Simulation summary

crystal	space group	case	functional	remark	result	lab value
ruthenium disulfide	P6_3/mmc	-	DFT (LDA)	-	heat of formation -0.31 eV atom⁻¹	RuS2 (Pa-3): formation enthalpy -206 kJ/mol
cubic strontium titanate	-	-	GW (G0W0@PBE)	-	calculated minimum direct band gap 3.553 eV	smallest direct gap 3.75 eV (cubic perovskite)
BaSnO3	Cmmm	on the lattice of PbSnO3	DFT-PBE	without LO-TO splitting	highest-frequency Γ mode without LO–TO splitting 619 cm⁻¹	BaSnO3 (cubic perovskite, Pm-3m): highest zone-centre phonon 723 cm⁻¹ (single crystal, LO3 mode, flux-grown, far-IR spectroscopy)
In3Al2GaSe4Te2	-	two-dimensional crystal, uniaxially strained by +1.5% along a shortest lattice vector	PET-MAD-S 1.6 (machine-learned potential)	-	strain-induced change in total energy 1.375 meV per atom; uniaxial stress (tension positive) 0.815 N/m	-
CaHfNi2C2	P-4m2	-2% biaxial strain in the (001) plane	PET-OMat-S (machine-learned potential)	-	average volume per atom 14.2 Å3/atom	-
ordered AlSe0.25S0.75	Pm	-	DFT-PBEsol	-	ρ_calc 2.505 g cm⁻³; average distance from each atom to its closest neighbor 2.319 angstrom; lattice parameter along the a axis 5.487 angstrom; lattice parameter b 3.649 angstrom; cell length c 9.375 angstrom; angle β between the conventional lattice vectors a and c 90.71 deg	-
OsIrS4	P2/m	under 1.5 GPa	DFT (LDA)	-	average volume per atom 16.1 Å3/atom	-
sarcopside-type Ni3P2O8	-	uniaxial strain ∥ [010]: +1%	DFT-PBEsol	-	largest Ni–ligand distance in the first coordination shell 2.149 angstrom; average lateral strain -0.281 %	-
PtSi2C2Sn	Imm2	-	DFT-PBE	-	largest Pt–ligand distance in the first coordination shell 2.387 angstrom	-
In2Ga3AlN6	Cm	-	DFT-PBE	-	smallest first-neighbour distance of nitrogen 1.924 angstrom; largest N–ligand distance in the first coordination shell 2.191 angstrom	-
Cu7Al	R-3m	under biaxial strain of -0.8% in the (11-20) plane	DFT-PBEsol	-	density of states N(E) averaged over approximately EF ± 0.2 eV 0.300 states/eV per atom; strain-induced change in total energy 1.295 meV per atom; half-trace of the in-plane stress tensor (compression negative) -1.982 GPa	-
tetragonal Ru2Ge3	-	-	mBJ	-	calculated minimum direct band gap 0.330 eV	band gap 0.34 eV (tetragonal (high-temperature), high-temperature phase, from resistivity, resistivity vs temperature)
AsSbI6	-	two-dimensional crystal	DFT-HSE06	-	calculated minimum direct band gap 2.806 eV	-
coesite (silica)	-	-	DFT-PBEsol	-	shortest interatomic distance involving Si 1.607 angstrom	-
AlBN2	P-6m2	-	rev-vdW-DF2	-	hole effective mass mh* harmonically averaged over directions 1.730 m0	-
wurtzite indium phosphide	P6_3mc	-	SevenNet-0 (machine-learned potential)	-	average volume per atom 26.3 Å3/atom	InP (F-43m): volume 25.41 Å³/atom (diffraction)